r2SCAN predicts that BaN6 (P2_1/m, #11) (remark: of the electrons alone, at long wavelengths) has a birefringence of 0.309.
When Ba3GeS5 (Pnma) is measured, a = 12.053, b = 9.55, c = 8.598 Å (296 K, diffraction, on the paper's own axes). PBEsol gives Ba3GeS5 (Pnma, #62) an a of 11.858 Å, a b lattice parameter of 9.500 Å and a cell parameter along the c axis of 8.517 Å.
As measured, AgTlCs2Br6 (Fm-3m) has a band gap of 0.95 eV. revPBE+D3 gives double perovskite AgTlCs2Br6 a calculated bandgap of 0.00 eV.
Experimentally, Ni5Zr (F-43m) has a = 6.71 Å (powder X-ray diffraction). r2SCAN predicts that AuBe5-type Ni5Zr (F-43m, #216) has an a of 6.647 Å.
BEEF-vdW predicts that Ti5Ge3 (P6_3/mcm, #193) has a magnetization M of 0.00 μB per atom.
In experiments on SnMnPd2 (Fm-3m), a = 6.383 Å (L2_1). OFR2 gives SnMnPd2 (Fm-3m, #225) an a of 6.339 Å.
As measured, BaLiF3 (Pm-3m) has an optical gap of 10.08 eV (single crystal, VUV absorption edge). r²SCANh predicts that cubic perovskite BaLiF3 has a calculated bandgap of 8.43 eV.
Measurements on TeO2 (P41212) find a band gap of 3.69 eV (powder, 295 K, diffuse reflectance). PBE0 gives alpha-TeO2 (single point on the r2SCAN geometry) a calculated bandgap of 4.87 eV.
HSE06 gives zircon VDyO4 a formation enthalpy of -3.16 eV atom⁻¹.
In the lab, InTe (Fm-3m) shows a volume of 29.22 Å³/atom (diffraction). PBE0 predicts that rock-salt InTe has a mean atomic volume of 30.0 A^3/atom.
As measured, WNiBa2O6 (Fm-3m) has an ordered moment of 2.3 μB (perovskite, for Ni, neutron diffraction). revPBE+D3 predicts that double perovskite WNiBa2O6 has a spin moment at the Ni site of 1.57 μ_B.
Experiment gives Fe2LuO4 (R-3m) a = 3.437 Å ((1,1)-type). LAK predicts that Fe2LuO4 (R-3m, #166) has an a of 3.455 Å and a cell parameter along the c axis of 25.270 Å.